First-principles data

We ran GW (G₀W₀@PBE) on YSeH in P-6m2 and found that its computed E_g (direct) is 2.986 eV.

We ran DFT-PBE on Re3Ir in I4/mmm ((001) in-plane biaxial strain of -2%) and found that its density of states within about 0.2 eV of the Fermi energy is 0.726 states/eV per atom, its average Fermi velocity is 5.773 10⁵ m/s, its E_strained − E_unstrained is 25.84 meV/atom and its mean in-plane normal stress in the tension-positive convention is -14.40 GPa.

When Hf2Zr3O10 in I4/mmm ((001) in-plane biaxial strain of +1%) is calculated with MACE-MPA-0 (machine-learned potential), the average volume per atom is 11.4 A^3/atom.

When HgO (Pnma) is measured, the volume is 16.07 Å³/atom (diffraction). We ran PBE+D4 on orthorhombic HgO and found that its average volume per atom is 17.0 A^3/atom.

When GeSiO4 in Cmmm ((001) in-plane biaxial strain of +1.5%) is calculated with rigid-ion Morse (force field), the E_strained − E_unstrained is 5.508 meV/atom and the mean in-plane normal stress in the tension-positive convention is 6.369 GPa.

When TiMoS4 in P-6m2 (using the ZrMoS4 cell parameters) is calculated with revTPSS (remark: doubtful), the density of states within about 0.2 eV of the Fermi energy is 0.233 states/eV per atom.

Experiment gives BN (P63mc) a formation enthalpy of -263.2 kJ/mol (powder, 298.15 K, fluorine bomb calorimetry). We ran DFT-PBEsol on w-BN in P63mc (remark: doubtful: it includes the strain energy of another functional's geometry) and found that its ΔE_f is -1.34 eV atom⁻¹.

We ran DFT-PBE on La3AgGeS7 in P63 ((0001) in-plane biaxial strain of +2%) and found that its average volume per atom is 24.0 A^3/atom.

When Ga2SiTe in P3m1 ((0001) in-plane biaxial strain of +2%, no out-of-plane cell relaxation) is calculated with PBE+D3(BJ), the average nearest-neighbor distance is 2.519 Å, the shortest bond length from Te to its first coordination sphere is 2.760 Å and the maximum first-shell Te–neighbour separation r_max is 2.879 Å.

We ran GFN1-xTB (tight binding) on Al3P2As in C222 and found that its average volume per atom is 21.4 A^3/atom.

We ran PET-OMAD-S (machine-learned potential) on SiGe11 in P3m1 (remark: without LO-TO splitting) and found that its highest-frequency Γ mode without LO–TO splitting is 380 1/cm.

We ran DFT (r2SCAN) on Si2GeN4 in P1 (+0.5% uniaxial strain along [010]) and found that its lowest zone-centre optic mode frequency (negative when imaginary) is 152.7 1/cm, its mean electronic dielectric constant ε_∞ is 4.261 and its orientationally averaged refractive index in the long-wavelength limit is 2.064.

We ran PBE+D3(BJ) on CuSnO2 in P4mm (remark: doubtful) and found that its lattice constant c is 4.218 Å.

When HfZrO4 in I41/a (-1% uniaxial deformation along [001]) is calculated with DFT-PBE, the unit cell dimension a is 5.104 Å, the lattice constant c is 10.40 Å, the mass density is 8.176 g cm⁻³, the average nearest-neighbor distance is 2.069 Å, the shortest bond length from O to its first coordination sphere is 2.066 Å and the maximum first-shell O–neighbour separation r_max is 2.085 Å.

We ran DFT (r2SCAN) on Ba4Pb3CrO12 in P2/m and found that its highest spin moment of any atom is 2.060 μ_B.

When ScGaN2 in P3m1 is calculated with MACE-MPA-0 (machine-learned potential), the C44 is 34.99 GPa, the Poisson's ratio from the Hill-averaged bulk and shear moduli is 0.321, the longitudinal sound velocity v_l (polycrystalline) is 5.988 km/s, the transverse elastic wave velocity in the polycrystal is 3.075 km/s and the Debye temperature from elastic constants is 435.1 K.